When the (40-1) surface of Cd2Ge2SbAs3 [C2] is calculated with r²SCAN+rVV10, the E_surf is 0.70 J/m².
We ran DFT-HSE06 on BiScSe3 [No. 11] and found that its calculated minimum direct band gap is 1.89 eV and its calculated band gap including spin-orbit coupling is 0.86 eV.
When Hf3AlGe5 [No. 38] is calculated with DFT-r2SCAN, the ρ is 9.66 g/cm3, the energy above the lowest-energy combination of other phases is -1 meV/atom, the cohesive energy is 5.18 eV per atom and the total DOS at the Fermi energy is 0.23 per eV per atom.
We ran DFT-r2SCAN on the (0001) face of Sc2AuZn16 [No. 160] and found that its E_surf is 1.10 J/m².
When Cr4RhSn3(PO4)8 [No. 8] is calculated with r²SCAN+U, the E_f is -2.22 eV per atom.
We ran r²SCAN+rVV10 on interstitial Kr in Hg2Cd2ZnTe5 [I-4m2] and found that its relaxation volume of one Kr interstitial is 110.1 Å^3 and its M_tot(host cell + one Kr atom) − M_tot(host cell) is 0.00 Bohr magnetons.
When Be2GeSiN4 [No. 82] is calculated with DFT-HSE06, the volume is 8.7 Å³/atom.
We ran DFT-HSE06 on BiGeTe3 [No. 162] and found that its calculated minimum direct band gap is 0.83 eV and its calculated band gap including spin-orbit coupling is 0.15 eV.
We ran DFT-r2SCAN on the (100) face of Zr5OsIr2 [No. 38] and found that its Ead of H using r²SCAN is -1.051 eV.
We ran DFT-r2SCAN on the (001) face of Sr3Nb2O7 [No. 139] and found that its work function Φ is 1.85 eV.
We ran r²SCAN+rVV10 on TiSnO4 [No. 113] and found that its E_f is -2.63 eV per atom.
When Bi2SiO5 [Cmc21] is calculated with DFT-r2SCAN (remark: no self-trapped carrier was found), the energy gain on self-trapping of an excess electron is 0.00 eV.
We ran DFT-r2SCAN on Mg2Ga2O5 [Pbcm] and found that its ρ is 4.81 g/cm3, its energy above the lowest-energy combination of other phases is 159 meV/atom and its cohesive energy is 4.95 eV per atom.
We ran HSEsol on AlSb [F-43m] and found that its volume is 28.8 Å³/atom. Experimentally, it has a volume of 28.86 Å³/atom (diffraction).
We ran r²SCAN+rVV10 on the (211) face of inverse perovskite Sr3SnO and found that its E_surf is 0.92 J/m².
We ran DFT-r2SCAN on Ca24Hf3RuO32 [No. 221] and found that its volume is 14.3 Å³/atom.